Tc2Al (I4/mmm) / r²SCAN / average volume per atom: 13.9 Å3/atom
Ni4AlGe3 (Cm) / r²SCAN / average volume per atom: 13.1 Å3/atom
cubic ScCu<sub>4</sub>Hg (F-43m) / PBEsol / average volume per atom: 14.0 Å3/atom
Mo2SeS3 (P3m1) / vdW-DF-cx / average volume per atom: 18.2 Å3/atom
monoclinic Hg<sub>3</sub>TeSe<sub>2</sub> (Cc) / r2SCAN+rVV10 / average volume per atom: 30.8 Å3/atom
CaAl2SnAs4 (I-42m) / r2SCAN+rVV10 / average volume per atom: 26.7 Å3/atom
Sc2Mg2Ti (I4/mmm) / r²SCAN / average volume per atom: 22.3 Å3/atom
monoclinic Sb(N<sub>3</sub>)Cl<sub>4</sub> (P2<sub>1</sub>/c) / r2SCAN+rVV10 / average volume per atom: 22.5 Å3/atom
SrSeO3 (P21/m) / rev-vdW-DF2 / average volume per atom: 15.4 Å3/atom [experiment: volume = 15.29 Å³/atom (295 K, diffraction)]
monoclinic Y<sub>2</sub>ZrN<sub>3</sub> (C2/m) / r²SCAN / average volume per atom: 13.6 Å3/atom
orthorhombic Ca<sub>2</sub>Al<sub>4</sub>Si<sub>5</sub>O<sub>18</sub> (Cccm) / r²SCAN / average volume per atom: 14.4 Å3/atom
rhombohedral Ca<sub>2</sub>RhZn<sub>6</sub> (R-3m) / r²SCAN / average volume per atom: 17.7 Å3/atom
orthorhombic GdNi (Cmcm) / r²SCAN / average volume per atom: 20.4 Å3/atom [experiment: volume = 20.62 Å³/atom (diffraction)]
orthorhombic Zr<sub>3</sub>TlS (Cmcm) / r²SCAN / average volume per atom: 21.2 Å3/atom
orthorhombic HfV<sub>2</sub>O<sub>6</sub> (Pbcn) / HSE06 / average volume per atom: 10.2 Å3/atom
tetragonal La<sub>2</sub>Hg<sub>3</sub> (I4/mmm) / r²SCAN / average volume per atom: 28.1 Å3/atom
rhombohedral In<sub>6</sub>MoO<sub>12</sub> (R-3) / r2SCAN+rVV10 / average volume per atom: 12.2 Å3/atom
epsilon-Cu<sub>3</sub>Sn (Pmmn) / r²SCAN / average volume per atom: 14.0 Å3/atom [experiment: volume = 14.05 Å³/atom (diffraction)]
orthorhombic CaNb<sub>2</sub>O<sub>4</sub> (Pbcm) / HSE06 / average volume per atom: 12.4 Å3/atom [experiment: volume = 12.55 Å³/atom (diffraction)]
orthorhombic Ca<sub>2</sub>CuO<sub>3</sub> (dicalcium cuprate) (Immm) / r²SCAN / average volume per atom: 12.4 Å3/atom [experiment: volume = 12.56 Å³/atom (diffraction)]
SnO2 (Fdd2) / r²SCAN / average volume per atom: 21.6 Å3/atom [experiment: SnO2 (P42/mnm): volume = 11.91 Å³/atom (diffraction)]
LiScO2 (R-3m) / r²SCAN / average volume per atom: 10.1 Å3/atom
monoclinic Mo<sub>3</sub>Al<sub>4</sub>Si<sub>2</sub> (C2) / r²SCAN / average volume per atom: 14.5 Å3/atom
orthorhombic La<sub>3</sub>SbO<sub>7</sub> (Cmcm) / r2SCANh / average volume per atom: 14.9 Å3/atom